crystal & space group & functional & cell volume per atom [Å³/atom] & observed \\
\hline
IrRhLa$_2$ & Amm2 & r2SCAN & 24 & - \\
Yb$_2$SrF$_6$ & P$\bar{3}$m1 & PBE & 16 & - \\
ScV2Ga4 & I4/mmm & r2SCAN & 15 & - \\
Pt2CuZn & P4/mmm & r2SCAN & 14 & - \\
Ga$_3$Ir$_2$Mg$_3$ & P$\bar{6}$m2 & PBE & 17 & - \\
AlRbTe$_2$ & I$\bar{4}$m2 & r2SCAN & 35 & - \\
Eu2Pd2Cd & Immm & r2SCAN & 24 & - \\
Se$_4$O$_{12}$ & I$\bar{4}$ & r2SCAN+D4 & 16 & Se4O12 (P-421c): volume 15.32 Å³/atom (diffraction) \\